ordered Ga0.4Al0.6P0.2As0.8 (space group Imm2, orthorhombic), on the lattice of In2Al3PAs4 by evGW0@PBEsol => calculated band gap 1.63 eV
Ta4V5 (space group I4/mmm), on the lattice of Ta4Nb5 by DFT (LDA) => calculated band gap 0.00 eV
CaAu5Si2 (space group Immm), -0.5% uniaxial strain along [010] by r2SCAN+SOC => calculated band gap 0.00 eV
CsUO3Br (space group P21/m), +3% uniaxial strain along [010] by SOGGA => calculated band gap 1.80 eV
K2SI3Br3 (space group Fmm2, orthorhombic), +1.6% biaxial strain in the (001) plane by M06-2X => calculated band gap 3.54 eV
C6H11NO2 (space group P-1) by r2SCANh => calculated band gap 6.27 eV
SiGe3N4O2 (space group P1), +4.5% biaxial strain in the (001) plane, other dimensions held by GW (G0W0@HSE06) => calculated band gap 5.11 eV
ordered Ga0.4Al0.6P (space group Cm, monoclinic), on the lattice of Ga2Al3As5 by hybrid DFT (HSE06) => calculated band gap 2.48 eV
Pd5Bi (space group Cmme) by LAK => calculated band gap 0.00 eV
UBiTe (space group P4/nmm, tetragonal), +1% biaxial strain in the (001) plane by DFT (r2SCAN) => calculated band gap 0.00 eV
ZrTl6 (space group Fm-3m) by DFT-PBEsol => calculated band gap 0.00 eV
Ge5Se5S (space group Cm, monoclinic) by WC => calculated band gap 0.00 eV
ZrSSe (space group Pmn2_1, orthorhombic) by HISS => calculated band gap 1.75 eV [experimental value: ZrSSe (alloy, P-3m1): band gap 1.32 eV (optical absorption)]
TiNbGaC (space group P-6m2) by DFT-PBEsol => calculated band gap 0.00 eV
C14H8Hg2I4S6 (space group P-1, triclinic), +0.75% biaxial strain in the (001) plane by HSE06+D3 => calculated band gap 2.70 eV
CaCuO2 (space group Cmmm, orthorhombic), +3% biaxial strain in the (010) plane, other dimensions held by HISS (remark: doubtful) => calculated band gap 0.20 eV [experimental value: unstrained CaCuO2 (P4/mmm): band gap 1.5 eV]
LaYO3 (space group R-3, rhombohedral) by WC => calculated band gap 3.93 eV
ordered Ba0.5Sr0.5Ca2PSb (space group I4mm, tetragonal) by DFT (r2SCAN) => calculated band gap 1.97 eV
orpiment (As2S3) (space group P21/c), -1% biaxial strain in the (010) plane by r2SCAN0 => calculated band gap 3.56 eV [experimental value: unstrained As2S3 (monoclinic, P21/c): band gap 2.5 eV]
Ru9Ni (space group P-6m2, hexagonal), -3.6% biaxial strain in the (0001) plane by DFT (LDA) => calculated band gap 0.00 eV
ReMoVSe5Te (space group Cm, monoclinic) by HSE06+D3 => calculated band gap 1.18 eV
ordered CGe0.5Si0.5 (space group R3m, rhombohedral), -3% biaxial strain in the (0001) plane, other dimensions held by GFN1-xTB (tight binding) => calculated band gap 0.00 eV
Cd3Zn3SeTe5 (space group P2/m, monoclinic), at 1.5 GPa by hybrid DFT (HSE06) => calculated band gap 0.00 eV
delta-K3AlF6, +2% biaxial strain in the (001) plane, other dimensions held by GW (G0W0@r2SCAN) => calculated band gap 10.35 eV